Simulation summary

Task: estimate the PBEsol result for Nowotny–Juza LiZnP (remark: without LO-TO splitting).
Answer: highest phonon wavenumber at q = 0 (without LO–TO splitting) 379 1/cm
Experimentally, it has a highest zone-centre phonon of 363 cm⁻¹ (Raman scattering).

Q: What does PET-OMat-S (machine-learned potential) give for AlB2-type ZrB<sub>2</sub> (P6/mmm, no. 191) ((11-20)-plane biaxial strain: -2.4%)?
A: The elastic strain energy is 22.51 meV/atom and the half-trace of the in-plane stress tensor (compression negative) is -15.27 GPa.

Task: estimate the PBEsol result for zinc-blende CdS (F-43m, no. 216).
Answer: bulk modulus B 61 GPa
When CdS (P63mc) is measured, the bulk modulus is 61.5 GPa.

Task: estimate the PET-MAD-S 1.6+D3(BJ) (machine-learned potential) result for AlN ((0001)-plane biaxial strain: +2%).
Answer: mean phonon thermal conductivity κ<sub>ph</sub> at a temperature of 300 K 247.6 W/m-K, in-plane (⊥ c) lattice thermal conductivity at 300 K 246.6 W/m-K, lattice thermal conductivity κ<sub>L</sub> along c at 300 K 249.5 W/m-K and orientation-averaged phonon thermal conductivity at 300 K for isotopically pure material 247.8 W/m-K
In the lab, AlN (P63mc) shows a thermal conductivity of 2.5 W/(cm K) (single crystal, 300 K, grown by sublimation). In the lab, unstrained AlN (P63mc) shows a thermal conductivity of 285 W/(m K) (295 K). In the lab, unstrained AlN (wurtzite, P63mc) shows a thermal conductivity of 180 W/(m K) (ceramic).

Task: estimate the PBE result for WMoNSi (Pmm2).
Answer: DOS within ~0.2 eV of E<sub>F</sub> 0.405 states/eV per atom and Fermi velocity averaged over the Fermi surface 3.751 10⁵ m/s

Task: estimate the PBE result for tetragonal CaC<sub>2</sub> (I4/mmm, no. 139) (at 15 GPa).
Answer: average volume per atom 13.4 Å^3/atom
As measured, CaC2 (P-1) at ambient pressure has a volume of 16.32 Å³/atom (diffraction).

Task: estimate the PBEsol result for tetragonal In<sub>2</sub>BPSb<sub>2</sub> (I-4m2, no. 119) (remark: without LO-TO splitting).
Answer: highest phonon wavenumber at q = 0 (without LO–TO splitting) 488 1/cm

Task: estimate the PET-OMAD-S (machine-learned potential) result for Y2ZnCu (Fm-3m).
Answer: Hill shear modulus 31.62 GPa, VRH Young's modulus 81.94 GPa, highest zone-center phonon frequency of the computed cell 160.4 1/cm, mixing energy relative to YZn and YCu in the Pm-3m structure 12.00 meV/atom, ν (Hill average) 0.296 and longitudinal wave velocity of the polycrystalline aggregate 4.240 km s⁻¹

Task: estimate the r2SCAN result for LaAuGe (P63mc) (+1.5% biaxial strain in the (0001) plane, other dimensions held).
Answer: ⟨d<sub>NN</sub>⟩ 2.838 Å, shortest bond length from Au to its first coordination sphere 2.647 Å and longest Au bond length in the first coordination shell 2.647 Å

Task: estimate the r2SCAN result for trigonal MoZr<sub>2</sub>C<sub>2</sub>N (P3m1, no. 156).
Answer: bulk modulus B 260 GPa

Q: What does vdW-DF-cx give for tetragonal AgIr (P4/mmm, no. 123)?
A: The net magnetic moment μ is 0.11 μB per atom.

Q: What does LDA give for NiWMoAl (F-43m) (on the lattice of TiWMoAl)?
A: The net magnetic moment μ is 0.00 μB per atom.

Q: What does PBEsol give for tetragonal ordered AlAs<sub>0.5</sub>Sb<sub>0.5</sub> (P-4m2, no. 115)?
A: The calculated direct band gap is 0.640 eV.

Task: estimate the HSE06@PBE result for Zn2STe (P3m1) (+2% biaxial strain in the (0001) plane).
Answer: calculated band gap 1.09 eV
When unstrained ZnS0.5Te0.5 (alloy) is measured, the band gap is 2.36 eV.

Task: estimate the PW91 result for B2 IrAl (Pm-3m, no. 221) (remark: doubtful).
Answer: DOS within ~0.4 eV of E<sub>F</sub> 0.255 states/eV per atom

Task: estimate the PBEsol result for tetragonal Al<sub>3</sub>P<sub>2</sub>Sb (I-4m2, no. 119) ((001)-plane biaxial strain: +0.8%) (remark: without LO-TO splitting).
Answer: highest phonon wavenumber at q = 0 (without LO–TO splitting) 405 1/cm

Q: What does rev-vdW-DF2 give for zinc-blende AlP (F-43m)?
A: The calculated band gap is 1.59 eV.
Experiment gives AlP (F-43m) a band gap of 2.45 eV (300 K).

Task: estimate the AM05 result for tetragonal RuIrGeTi (P4mm, no. 99).
Answer: DOS within ~0.2 eV of E<sub>F</sub> 0.765 states/eV per atom and Fermi velocity averaged over the Fermi surface 2.657 10⁵ m/s

Q: What does PBEsol give for delafossite CuGaO2 (R-3m) (+2.4% uniaxial strain along [0001])?
A: The lowest Γ-point phonon frequency excluding acoustic modes (imaginary reported as negative) is 126.8 1/cm, the mean phonon thermal conductivity κ<sub>ph</sub> at a temperature of 300 K is 25.95 W/m-K and the orientation-averaged phonon thermal conductivity at 300 K for isotopically pure material is 26.46 W/m-K.

Q: What does PET-OMAD-S (machine-learned potential) give for Ga2PN (P-4m2)?
A: The bulk modulus B is 114 GPa.

Q: What does MACE-MPA-0 (machine-learned potential) give for C54 TiSi2 (Fddd) (+0.75% uniaxial strain along [010])?
A: The average volume per atom is 14.1 Å^3/atom.
In the lab, unstrained TiSi2 (Fddd) shows a volume of 14.14 Å³/atom (diffraction).

Task: estimate the PBEsol result for tetragonal BaO<sub>2</sub> (I4/mmm, no. 139) (shear strain of +1.5% between the [110] and [001] directions).
Answer: lowest Γ-point phonon frequency excluding acoustic modes (imaginary reported as negative) 163.4 1/cm

Q: What does PBE give for rock-salt CaSe (Fm-3m)?
A: The average volume per atom is 26.4 Å^3/atom.

Task: estimate the PBEsol result for cubic BaSnO<sub>3</sub> (Pm-3m, no. 221) (remark: doubtful).
Answer: hole conductivity effective mass (directional harmonic mean) 0.960 mₑ

Task: estimate the TPSS result for rhombohedral Al<sub>4</sub>C<sub>3</sub> (R-3m, no. 166) (+1% biaxial strain in (0001), no Poisson relaxation).
Answer: calculated band gap 1.29 eV
In the lab, unstrained Al4C3 (R-3m) shows a band gap of 3.0 eV (approximate value).

Task: estimate the PBEsol result for orthorhombic Si<sub>2</sub>N<sub>2</sub>O (Cmc2<sub>1</sub>, no. 36) ([010] axis strained by +3%, remaining dimensions unchanged).
Answer: elastic strain energy 7.886 meV/atom and σ<sub>uniaxial</sub> (tensile > 0) 7.472 GPa

Q: What does PET-OMAD-S (machine-learned potential) give for hexagonal close-packed Re (at 4 GPa) (remark: without LO-TO splitting)?
A: The highest phonon wavenumber at q = 0 (without LO–TO splitting) is 156 1/cm.

Task: estimate the PET-OMat-S (machine-learned potential) result for rhombohedral HfVMoC<sub>2</sub> (R3m, no. 160).
Answer: Hill shear modulus 116.1 GPa, VRH Young's modulus 296.2 GPa, elastic modulus C<sub>11</sub> 403.3 GPa, elastic modulus C<sub>12</sub> 109.0 GPa, elastic modulus C<sub>13</sub> 138.9 GPa and elastic modulus C<sub>33</sub> 398.4 GPa

Task: estimate the PET-OMAD-S (machine-learned potential) result for orthorhombic Mg<sub>5</sub>Al<sub>3</sub> (Amm2, no. 38).
Answer: Hill shear modulus 8.34 GPa, VRH Young's modulus 23.62 GPa, highest zone-center phonon frequency of the computed cell 286.6 1/cm, ν (Hill average) 0.416, longitudinal wave velocity of the polycrystalline aggregate 5.224 km s⁻¹ and transverse wave speed c<sub>T</sub> in a polycrystalline solid 1.976 km s⁻¹

Task: estimate the PBEsol result for B2 KBr (remark: without LO-TO splitting).
Answer: highest phonon wavenumber at q = 0 (without LO–TO splitting) 90 1/cm
When KBr (Fm-3m) is measured, the highest zone-centre phonon is 115 cm⁻¹ (film, far-infrared transmission).

Q: What does LDA give for MgAgSb (F-43m)?
A: The DOS within ~0.4 eV of E<sub>F</sub> is 0.153 states/eV per atom.

Q: What does rev-vdW-DF2 give for w-BN (P63mc)?
A: The volumetric mass density is 3.464 g/cc, the ⟨d<sub>NN</sub>⟩ is 1.565 Å, the cell length a is 2.551 Å, the c-axis length is 4.221 Å and the minimum nearest-neighbour distance for B is 1.565 Å.
In experiments on BN (P63mc), the density is 3.47 g/cm³ (wurtzite, calculated from X-ray data) and a = 2.55, c = 4.213 Å (w-BN, 298 K, X-ray structural analysis).